First-principles data

Formula & Symmetry & Functional & Result & observed \\
\hline
orthorhombic aluminum tungstate & - & PBE+U & highest phonon at Γ with LO-TO splitting 1020 cm⁻¹ & - \\
Gd5Si3 & P6_3/mcm & vdW-DF2 & energy of formation -0.55 eV per atom & - \\
cubic CaZrO3 & Pm-3m & PBE & volume 14.1 Å³ per atom & volume = 12.99 Å³/atom (diffraction) \\
inverse spinel magnesium ferrite & Imma & BEEF-vdW & isotropic shear modulus 72.1 GPa; isotropic Young's modulus 187 GPa; isotropic Poisson's ratio 0.297 & MgFe2O4 (alloy, Fd-3m): shear modulus = 80.1 GPa (ultrasonics at 300 MPa) \\
hexagonal lanthanum bromide & - & BLYP & energy of formation -2.06 eV per atom & formation enthalpy = -218.7 kcal/mol \\
EuF3 & Pnma & LAK & lattice constant a 6.697 Å; lattice constant b 7.066 Å; lattice constant c 4.379 Å & a = 6.616, b = 7.013, c = 4.392 Å (diffraction, on the paper's own axes) \\
InBr & Cmcm & PET-OMATPES (a learned potential that was trained on r²SCAN), at its own relaxed structure and not DFT's & energy of formation -0.77 eV per atom & formation enthalpy = -41.9 kcal/mol (298 K) \\
α-zinc phosphide & P4_2/nmc & B3LYP & energy of formation -0.33 eV per atom & formation enthalpy = -159 kJ/mol (tetragonal, 298 K) \\